First-principles data

Q: What does r2SCAN give for Ag₃CuS₂ (I4₁/a)?
A: The V/N is 19.2 A^3/atom.
Measurements on Ag3CuS2 (I41/amd) find a volume of 18.41 Å³/atom (diffraction).

Q: What does PBEsol give for Ni₃Li (I4/mmm)?
A: The V/N is 10.4 A^3/atom.

Task: estimate the rVV10 result for HfTiS₂Se₂ (Cm).
Answer: V/N 22.7 A^3/atom

Q: What does MACE-MPA-0 (machine-learned potential) give for In3SiN (Cmcm)?
A: The V/N is 19.2 A^3/atom.

Q: What does N12 give for Rh₇Cd (Fm3̄m)?
A: The V/N is 14.3 A^3/atom.

Task: estimate the r2SCAN+rVV10 result for Pb₂Sn₆Se₇S (Cm) (-2% biaxial strain parallel to (010)).
Answer: V/N 26.2 A^3/atom

Q: What does LDA give for GeGaSbSe (P3m1)?
A: The V/N is 25.4 A^3/atom.

Task: estimate the MACE-MPA-0 (machine-learned potential) result for RbYbO₂ (R3̄m).
Answer: V/N 17.5 A^3/atom
In the lab, it shows a volume of 16.15 Å³/atom (diffraction).

Q: What does PBEsol give for Cd₄Zn₃S₆Se (R3m)?
A: The V/N is 22.8 A^3/atom.

Q: What does PET-OMat-S (machine-learned potential) give for BaSc₂FeO₆ (R3̄)?
A: The V/N is 14.3 A^3/atom.

Task: estimate the rVV10 result for C₄H₁₂Br₄CuN₂ (C2/c).
Answer: V/N 12.2 A^3/atom

Q: What does PET-OMat-S (machine-learned potential) give for PbSn₂ZnTe₄ (P2/m)?
A: The V/N is 31.3 A^3/atom.